| Formula | Space group | Case | experiment | Method | Remark | Result |
|---|---|---|---|---|---|---|
| Sr2HfCrO6 | P4/mmm | - | - | PET-OMat-S (machine-learned potential) | - | average volume per atom 13.0 A^3/atom |
| Al5Mo | No. 182 | - | volume 15.43 Å³/atom (diffraction) | PBE | - | average volume per atom 15.5 A^3/atom |
| BiSnCuAu | No. 156 | - | - | rSCAN | - | mean density of states in a window of roughly ±0.2 eV centred on EF 0.424 states/eV per atom |
| Ag7Nb | No. 229 | - | - | PBE | - | average volume per atom 18.0 A^3/atom |
| CuNiLa2Sb4 | No. 115 | - | - | PBE | - | mean density of states in a window of roughly ±0.2 eV centred on EF 0.421 states/eV per atom |
| MgNaAs | No. 129 | (001) in-plane biaxial strain of -1.2% | - | GLLB-SC | - | calculated direct band gap 2.637 eV |
| AgHf2 | No. 65 | - | - | PBE | - | mean density of states in a window of roughly ±0.4 eV centred on EF 1.209 states/eV per atom; configurational energy (I4/mmm ordering taken as zero) 233.5 meV per atom |
| Zn2CdSeTe2 | No. 156 | - | - | PBE | - | bulk modulus B 42 GPa |
| Ti5Nb2NiSi8 | Pm | - | - | PBEsol | - | unit-cell edge length a 4.913 Å; b 3.604 Å; lattice parameter c 13.18 Å; ρ 5.066 g/cm3; average nearest-neighbor distance 2.428 Å; interaxial angle β in the conventional cell 95.82 deg |
| Al3Sc2YN6 | No. 12 | - | - | r²SCAN | - | directional harmonic mean hole mass ⟨1/mh*⟩⁻¹ 0.466 m_e |
| AlCuTe2 | No. 166 | - | - | PET-MAD-S 1.6 (machine-learned potential) | - | average volume per atom 22.7 A^3/atom |
| rutile ZnF2 | - | -3% [001] uniaxial strain | unstrained ZnF2 (P42/mnm): volume 11.56 Å³/atom (diffraction) | PET-OMat-S (machine-learned potential) | - | average volume per atom 12.2 A^3/atom |
| AlAuSe2 | No. 156 | - | - | PBEsol | - | heat of formation -0.28 eV atom⁻¹ |
| L10 ZnNi | - | (001) in-plane biaxial strain of +1% | - | WC | - | mean density of states in a window of roughly ±0.2 eV centred on EF 0.318 states/eV per atom; mean Fermi velocity ⟨vF⟩ 7.083 10⁵ m/s |
| Ni2Zr | No. 227 | - | volume 13.78 Å³/atom (diffraction) | PBEsol | - | average volume per atom 13.5 A^3/atom |
| ordered ZrS1.5Se0.5 | - | two-dimensional structure | - | HSE06 | - | IP 6.59 eV |
| 8H-SiC | - | -0.8% [1-100] uniaxial strain | unstrained SiC (phase not stated): hole mass 1 m_e (mean value) | PBE | - | directional harmonic mean hole mass ⟨1/mh*⟩⁻¹ 0.663 m_e; elastic strain energy 0.984 meV per atom; σ (uniaxial, tension positive) -3.693 GPa |
| Mn6InGaN2 | P4/mmm | - | - | PBEsol | - | unit-cell edge length a 3.771 Å; lattice parameter c 7.615 Å; ρ 8.312 g/cm3; average nearest-neighbor distance 2.040 Å; minimum first-shell coordination distance d_min of Mn 1.889 Å; maximum first-shell bond length around manganese 1.918 Å |
| MoSSe | P63mc | +2.4% biaxial strain in the (0001) plane | MoSSe (P3m1): highest zone-centre phonon 442 cm⁻¹ (film, 1 layer, 10 K, Raman) | GFN1-xTB (tight binding) | doubtful: it relaxed to a cell whose proportions differ from the given one's by over 8%; without LO-TO splitting | highest phonon wavenumber at q = 0 (without LO–TO splitting) 354 1/cm |
| W3C | No. 62 | (010) in-plane biaxial strain of -1.6% | - | r²SCAN | - | average volume per atom 12.8 A^3/atom |
| SbB7N8 | No. 38 | - | - | GFN1-xTB (tight binding) | - | average volume per atom 10.4 A^3/atom |
| LuIn2GaO6 | R3 | - | - | PBE | - | ρ 7.525 g/cm3; average nearest-neighbor distance 2.079 Å; unit-cell edge length a 5.464 Å |
| MnTe | No. 36 | - | - | optB88-vdW+U | - | magnetization M 0.00 Bohr magnetons per atom |
| AlGaAsSb | No. 160 | - | - | AM05 | - | calculated direct band gap 0.244 eV |
| FeGa2S4 | - | sheet, +2.25% biaxial strain in its plane | - | PBEsol | - | work function 4.42 eV |
| Ba2ZnAsBi | Ima2 | - | - | MACE-MPA-0 (machine-learned potential) | - | lowest Γ-point phonon frequency excluding acoustic modes (imaginary reported as negative) 38.44 1/cm |
| L12 Ni3Au | - | - | - | PBE | without LO-TO splitting | highest phonon wavenumber at q = 0 (without LO–TO splitting) 238 1/cm |
| SnSi3 | P-4m2 | +2% biaxial strain in the (110) plane | - | PBE | - | elastic strain energy 7.099 meV per atom; direction-averaged in-plane stress σip (positive for tension) 2.381 GPa |
| NbTl3Se4 | No. 217 | in the Tl3VSe4 lattice | - | revPBE | - | calculated band gap Eg 2.09 eV |
| Cd3SSeTe | No. 44 | (001) in-plane biaxial strain of +1% | - | HSE06@PBE | - | calculated band gap Eg 1.17 eV |
| Ga4S3Se3 | P2/m | - | - | WC | doubtful | mean density of states in a window of roughly ±0.2 eV centred on EF 0.203 states/eV per atom |
| Hf2NbTiO8 | P-42m | - | - | CHGNet 0.3.0 (machine-learned potential) | - | lowest Γ-point phonon frequency excluding acoustic modes (imaginary reported as negative) 70.39 1/cm |